A (010)-oriented surface of monoclinic InAl2AsBi2 (space group Cm, no. 8) (thickness t = 8.9 Å) was studied in DFT-PBEsol, where its calculated VBM–CBM gap equals 0.75 eV. Within DFT-PBEsol, a (11-20)-oriented surface of trigonal HgMnSeTe (space group P3m1, no. 156) (thickness t = 6.6 Å) (remark: not the ground state) is found to have a calculated VBM–CBM gap of 0.19 eV. Within revTPSS, an isolated sheet of orthorhombic SnPbO2 (space group Pmma, no. 51) (2-layer-thick film) is found to have a calculated VBM–CBM gap of 1.29 eV. A (100)-oriented surface of orthorhombic Si2CN4 (space group Aea2, no. 41) (thickness t = 8.3 Å) was studied in DFT-PBE, where its calculated VBM–CBM gap equals 3.63 eV. Within DFT (r2SCAN), a (100) slab of AlAu (thickness ≈ 13 Å, Sn substituted for the outermost Al) is found to have a calculated VBM–CBM gap of 0.00 eV. Within DFT (LDA), a (11-20)-oriented surface of 2H-germanium (H-capped slab of thickness 12.0 Å) is found to have a calculated VBM–CBM gap of 0.94 eV. Within HSE06@PBE, a (11-20)-oriented surface of hexagonal lithium peroxide (space group P63/mmc, no. 194) (thickness t = 7.9 Å) is found to have a calculated VBM–CBM gap of 4.02 eV. In experiments on bulk LiO (P63/mmc), the optical gap is 3.0 eV (powder, 295 K, UV/Vis diffuse reflectance). Within DFT-PBE, rhombohedral Ga5P3As2 (space group R3m, no. 160) is found to have a calculated VBM–CBM gap of 0.85 eV. When GaAs0.4P0.6 (alloy, F-43m) is measured, the band gap is 2.1 eV (300 K). tetragonal Ti4CS (space group I-4m2, no. 119) was studied in RPBE, where its calculated VBM–CBM gap equals 0.00 eV. Within DFT-PBE, In4Al4P4Sb3As (space group R3m) is found to have a calculated VBM–CBM gap of 0.19 eV. Within DFT-PBEsol, a (001)-oriented surface of rock-salt zirconium carbide (space group Fm-3m, no. 225) (thickness t = 14.1 Å) is found to have a calculated VBM–CBM gap of 0.00 eV. Within DFT (LDA), In2BiGaO6 (space group R3) is found to have a calculated VBM–CBM gap of 1.52 eV.